DFT results

| Formula | Space group | System | Functional | Remark | Calculated minimum vertical band gap [eV] | observed |
|---|---|---|---|---|---|---|
| InGaAsP | Cm | -3% equibiaxial strain in (010) | WC | - | 0.197 | - |
| BaSnZr₂O₆ | Cmcm | - | GGA-PBE | - | 2.655 | - |
| cubic barium titanium oxide | - | -0.75% equibiaxial strain in (110) | HSE | - | 3.116 | unstrained BaTiO3 (Pm-3m): band gap 3.41 eV (thermal gap from high-temperature equilibrium conductivity (above 600 C), conductivity minimum vs PO2) |
| silver(I) selenide | Pn3̄m | under an applied pressure of 0.5 GPa | PW91 | - | 1.607 | Ag2Se (orthorhombic, P212121) at ambient pressure: band gap 0.15 eV |
| Au₃NbSe₄ | P4̄3m | - | HSE | - | 1.916 | - |
| silicon dioxide | Ima2 | +2% equibiaxial strain in (001) | HSEsol | - | 7.344 | unstrained SiO2 (P42/mnm): optical gap 8.75 eV (single crystal, 290 K, optical absorption threshold) |
| SiGe | P3m1 | +1.5% biaxial strain in the (11-20) plane | r²SCAN | - | 0.970 | - |
| ordered Cd₀.₅Zn₀.₅Se | P6₃mc | -1.5% equibiaxial strain in (0001) | HSE06@PBE | - | 1.587 | unstrained Cd0.5Zn0.5Se (alloy, F-43m): band gap 2.1 eV (experimental value quoted from Adachi's 2009 compilation) |
| AlNbO4 | P-4m2 | - | revPBE | - | 2.289 | - |
| BaSnS₂ | R3̄m | - | GW (G₀W₀@PBE) | - | 2.012 | BaSnS2 (monoclinic, P21/c): band gap 2.4 eV |
| tellurium(VI) oxide | R3̄c | -4.5% equibiaxial strain in (0001) | GW (G₀W₀@PBE) | - | 2.831 | - |
| rocksalt silver(I) chloride | Fm3̄m | +3% [001]/[110] shear strain | GGA-PBE | - | 3.150 | unstrained AgCl (Fm-3m): smallest direct gap 5.15 eV (single crystal, direct transition at zone centre) |
| stannite-type CuZn₂GaS₄ | - | -0.75% [001] uniaxial strain | GGA-PBEsol | - | 1.299 | - |
| ordered Bi₂S₁.₅Te₁.₅ | - | free-standing 2D crystal, in-plane uniaxial ε = +3%, ⊥ shortest lattice translation, other dimensions kept constant | GGA-PBEsol | - | 1.080 | - |
| 2H delafossite AlCuO₂ | - | under an applied pressure of 3 GPa | GW (G₀W₀@PBE) | - | 3.473 | - |
| ordered Ga₀.₇₅Al₀.₂₅N | P4̄3m | +1.6% equibiaxial strain in (001) | RPBE | - | 1.759 | Ga0.75Al0.25N (alloy, P63mc): band gap 3.95 eV (film, 106 nm, 300 K, spectroscopic ellipsometry) |
| monoclinic rubidium tantalate | - | +3.6% [010] uniaxial strain | HSE06@PBE | - | 5.341 | - |
| GeZrO₄ | Cmmm | - | LAK | - | 2.095 | - |
| Sr₂ZrGeO₆ | Fm3̄m | - | PBEsol+U | - | 4.300 | - |
| rutile-type ZrO2 | P42/mnm | - | GW (G₀W₀@PBE) | - | 5.198 | ZrO2 (monoclinic, P21/c): smallest direct gap 5.3 eV (electron energy loss spectroscopy) |
| CsNbF6 | R-3 | -1% uniaxial strain along [0001] | GGA-PBEsol | - | 5.659 | - |
| ordered RuGe₀.₅Si₀.₅ | P2₁ | +1.6% axial strain along [010] at fixed cross-section | GGA-PBE | doubtful: the gap is so narrow that the bands may be crossed or inverted | 0.254 | unstrained RuGe0.5Si0.5 (alloy, P213): band gap 0.2 eV (electrical transport) |
| Bi₃SbSe₃Te₃ | Cm | biaxially strained by +3% in the (001) plane, cell otherwise fixed | HSE06@PBE | - | 1.013 | - |
| Ga2TeSe | P-3m1 | +1.5% uniaxial strain along [1-100] | LDA | doubtful: the gap is so narrow that the bands may be crossed or inverted | 0.109 | GaTe0.5Se0.5 (alloy, monoclinic, C2/m): band gap 1.8 eV (nanostructure, photoluminescence) |